According to RPBE, β-CdP2 [P4_32_12, tetragonal] has a calculated band gap Eg of 1.53 eV. When it is measured, the band gap is 2.02 eV (single crystal, 293 K).
At the optB86b-vdW level, K2Zn(CN)4 [Fd-3m] shows an a-axis length of 12.477 Å. Experiment gives it a = 12.57 Å (H1_1 (spinel type), diffraction).
According to RPBE, Ba(N3)2 [P2_1/m, monoclinic] has an electronic contribution to the dielectric constant of 2.81.
At the RPBE level, lacunar spinel AlV4S8 [F-43m, cubic] shows a spin moment at the V site of 1.09 Bohr magnetons.